First-principles data

[rev-vdW-DF2] H3S2 in No. 1 (remark: doubtful): lattice parameter along the a axis = 3.954 Å
[DFT (r2SCAN)] Sc3RuCoGa4 in No. 174, biaxially strained by -2.4% in the (0001) plane: lattice parameter along the a axis = 7.055 Å, lattice parameter c = 3.349 Å, ρ = 6.601 g/cm3, avg. NN distance rNN = 2.584 Å, shortest Sc nearest-neighbour distance = 2.630 Å, longest Sc bond length in the first coordination shell = 3.349 Å
[HSE06+D3] CdSn3O4 in No. 107, at 2 gigapascals: lattice parameter along the a axis = 5.331 Å, lattice parameter c = 9.021 Å, ρ = 6.898 g/cm3, avg. NN distance rNN = 2.174 Å, shortest Cd nearest-neighbour distance = 2.259 Å, longest Cd bond length in the first coordination shell = 2.259 Å
[DFT (PBEsol)] CaLaCuSSe2 in No. 63: lattice parameter along the a axis = 4.007 Å, lattice parameter b = 12.75 Å, lattice parameter c = 10.79 Å, ρ = 5.212 g/cm3, avg. NN distance rNN = 2.568 Å
[hybrid DFT (HSE06)] t-HfO2, +0.8% strain applied along the [110] axis: lattice parameter along the a axis = 3.567 Å, lattice parameter c = 5.146 Å, ρ = 10.68 g/cm3, avg. NN distance rNN = 2.056 Å, shortest O nearest-neighbour distance = 2.056 Å, longest O bond length in the first coordination shell = 2.589 Å [measured: unstrained HfO2 (phase not stated): density = 10.1 g/cm³]
[hybrid DFT (HSE06)] PtI2Br in C2/c, +2% biaxial strain in the (001) plane: lattice parameter along the a axis = 7.435 Å, lattice parameter b = 12.39 Å, lattice parameter c = 13.34 Å, ρ = 5.894 g/cm3, avg. NN distance rNN = 2.536 Å, shortest I nearest-neighbour distance = 2.608 Å
[DFT (r2SCAN)] Ti3HfC4 in Cmmm, -1% biaxial strain in the (001) plane: lattice parameter along the a axis = 6.181 Å, lattice parameter b = 8.742 Å, lattice parameter c = 3.144 Å, ρ = 7.235 g/cm3, avg. NN distance rNN = 2.171 Å, shortest C nearest-neighbour distance = 2.146 Å
[hybrid DFT (HSE06)] double perovskite Ba2YSbO6 in Fm-3m: lattice parameter along the a axis = 8.414 Å, ρ = 6.481 g/cm3, avg. NN distance rNN = 2.209 Å, shortest Y nearest-neighbour distance = 2.219 Å, longest Y bond length in the first coordination shell = 2.219 Å [measured: a = 8.403 Å]
[HSE06+D3] Ti3PtS8 in R-3m, +1.5% biaxial strain in the (0001) plane: lattice parameter along the a axis = 6.862 Å, lattice parameter c = 17.85 Å, ρ = 4.074 g/cm3, avg. NN distance rNN = 2.404 Å, shortest S nearest-neighbour distance = 2.398 Å, longest S bond length in the first coordination shell = 2.426 Å
[r2SCAN+D3(BJ)] TiSe2 in No. 166, at 4 gigapascals: lattice parameter along the a axis = 3.467 Å, lattice parameter c = 18.79 Å, ρ = 5.243 g/cm3, avg. NN distance rNN = 2.518 Å, shortest Se nearest-neighbour distance = 2.518 Å, longest Se bond length in the first coordination shell = 2.518 Å [measured: TiSe2 (hexagonal, P-3m1) at ambient pressure: density = 5.26 g/cm³]
[DFT (PBEsol)] Co4Au5 in No. 139, ferromagnetic (001) sheets with alternating magnetization: lattice parameter along the a axis = 8.130 Å, lattice parameter c = 3.902 Å, ρ = 15.72 g/cm3, avg. NN distance rNN = 2.600 Å
[r2SCAN+rVV10] InSb3STe5 in No. 8: lattice parameter along the a axis = 20.39 Å, lattice parameter b = 4.193 Å, lattice parameter c = 7.357 Å, ρ = 6.111 g/cm3, avg. NN distance rNN = 2.861 Å, β angle of the conventional unit cell = 96.25 deg